DFT results

HSE06 hybrid DFT run on TeO2 (Fdd2, no. 43) finished: electronic part of the relative permittivity (εel) = 4.04, min. optical phonon freq. (Γ point) = 133 cm-1, highest Γ-point phonon frequency including LO–TO splitting = 791 cm-1; vs lab value: TeO2 (alpha, tetragonal paratellurite, P41212): electronic permittivity 5.38 (single crystal, along c, 300 K, FT-IR reflectance)
r2SCAN meta-GGA run on Mg2AlTaN4 (Pc, no. 7) finished: electronic part of the relative permittivity (εel) = 4.74, min. optical phonon freq. (Γ point) = 126 cm-1, highest Γ-point phonon frequency including LO–TO splitting = 887 cm-1
r2SCAN meta-GGA run on LiInTe2 (P-4m2) finished: electronic part of the relative permittivity (εel) = 6.63
PBEsol+U, on the structure from r²SCAN run on FeTi6SbO16 (C2/m, no. 12) finished: electronic part of the relative permittivity (εel) = 7.28
r2SCAN meta-GGA run on Ba2InPaS6 (P21/c) finished: electronic part of the relative permittivity (εel) = 6.38, frequency of the lowest-lying optical mode = 49 cm-1, highest Γ-point phonon frequency including LO–TO splitting = 387 cm-1, largest principal refractive index = 2.53, average Born effective charge of In = 4.70 e
r2SCAN meta-GGA run on Sr2YSb3Te8 (C2/m, no. 12) finished: electronic part of the relative permittivity (εel) = 11.52
HSE06 hybrid DFT run on InTaO2F2 (P4/mmm) finished: electronic part of the relative permittivity (εel) = 3.87, min. optical phonon freq. (Γ point) = -88 cm-1, highest Γ-point phonon frequency including LO–TO splitting = 790 cm-1
r²SCANh run on KBiNb4O4F16 (Pnn2, no. 34) finished: electronic part of the relative permittivity (εel) = 2.46, min. optical phonon freq. (Γ point) = 22 cm-1, highest Γ-point phonon frequency including LO–TO splitting = 996 cm-1
r2SCAN meta-GGA run on Si2C5 (Pna2_1, no. 33) finished: electronic part of the relative permittivity (εel) = 13.30, min. optical phonon freq. (Γ point) = 116 cm-1, highest Γ-point phonon frequency including LO–TO splitting = 1842 cm-1, mean infrared-active phonon frequency = 207 cm-1
r2SCAN meta-GGA run on Ba2MoO5 (I4cm, no. 108) finished: electronic part of the relative permittivity (εel) = 3.75, min. optical phonon freq. (Γ point) = 25 cm-1, highest Γ-point phonon frequency including LO–TO splitting = 935 cm-1, mean infrared-active phonon frequency = 82 cm-1
r2SCAN meta-GGA run on CrMoO6 (P21/c) finished: electronic part of the relative permittivity (εel) = 3.97, min. optical phonon freq. (Γ point) = 25 cm-1, highest Γ-point phonon frequency including LO–TO splitting = 1104 cm-1, mean infrared-active phonon frequency = 175 cm-1
r2SCAN meta-GGA run on BaSrScTaO6 (I-4, no. 82) finished: electronic part of the relative permittivity (εel) = 4.43, min. optical phonon freq. (Γ point) = 31 cm-1, highest Γ-point phonon frequency including LO–TO splitting = 828 cm-1, mean infrared-active phonon frequency = 51 cm-1
PBEsol+U, on the structure from r²SCAN run on ScNb3O6 (R-3) finished: electronic part of the relative permittivity (εel) = 8.96
B3LYP run on NaAl(CN2)2 (Pnnm, no. 58) finished: electronic part of the relative permittivity (εel) = 3.18, min. optical phonon freq. (Γ point) = 77 cm-1, highest Γ-point phonon frequency including LO–TO splitting = 2305 cm-1
HSE06+D3 run on Sb2OSeS (C2/m, no. 12) finished: electronic part of the relative permittivity (εel) = 9.71, min. optical phonon freq. (Γ point) = 12 cm-1, highest Γ-point phonon frequency including LO–TO splitting = 643 cm-1, Δn (in-plane) = 0.545
r²SCANh run on LiTiOF3 (Pc, no. 7) finished: electronic part of the relative permittivity (εel) = 2.98, min. optical phonon freq. (Γ point) = 135 cm-1, highest Γ-point phonon frequency including LO–TO splitting = 965 cm-1